{"formula": "O2 Si1", "sg": "P6322", "case": "applied [11-20]–[1-100] shear of +2.25%", "experiment": "unstrained O2 Si1 (P42/mnm): highest zone-centre phonon = 966.2 cm⁻¹ (Raman)", "xc": "r2SCAN+D4", "remark": "without LO-TO splitting", "highest zone-center phonon frequency [cm⁻¹]": 1257}
{"formula": "ordered In0.25Ga0.75As", "sg": "Pm", "xc": "r2SCAN meta-GGA", "lattice constant a [Å]": 6.716, "lattice constant b [Å]": 4.066, "lattice constant c [Å]": 7.068, "density [g/cm³]": 5.365, "mean distance to the nearest neighbour [Å]": 2.472, "β of the conventional cell [°]": 90.00}
{"formula": "As2 W1", "sg": "C2/m", "case": "(001) biaxial strain, ε = +1%", "xc": "CHGNet 0.3.0 (machine-learned potential)", "lowest optical phonon at the zone centre (negative if imaginary) [cm⁻¹]": 67.20}
{"formula": "ordered Mg0.5Cd0.5S", "sg": "I-42d", "xc": "TPSS", "remark": "doubtful: it includes the strain energy of another functional's geometry", "formation energy [eV per atom]": -1.05}